DFT results

Compound, Space group, Case, Functional, Mean atomic volume [A^3/atom], experiment
TiTlAu3S4, "P-43m, no. 215", -, PET-OMat-S (machine-learned potential), 25.6, -
MgSr5O6, "C2/m, no. 12", -, PET-MAD-S 1.6+D3(BJ) (machine-learned potential), 15.7, -
In2Ge2Ga2Te3Se3, "Amm2, no. 38", -, r2SCAN, 25.7, -
ω-Ti, -, uniaxial strain ∥ [0001]: +0.75%, LDA, 16.0, unstrained Ti (P63/mmc): volume = 17.66 Å³/atom (diffraction)
MgCa4Sr, "P4/mmm, no. 123", -, HSE06, 42.0, -
BiAgMg, "P4/nmm, no. 129", -, rMS-RPBEl, 23.8, -
Bi2SnAu3, "Fmmm, no. 69", -, HISS, 24.7, -
LaRuGe2, R-3m, -, PET-OMat-S (machine-learned potential), 20.6, -
NiAs-type IrSb, -, uniaxial strain ∥ [1-100]: +2.4%, r2SCAN, 19.7, -
WNbCSn, "P-3m1, no. 164", -, r2SCAN, 15.3, -
AuIn2LuO6, "P-1, no. 2", -, r2SCAN, 12.7, -
Ga2Al2InAs5, "Imm2, no. 44", -, r²SCAN+SOC, 23.8, -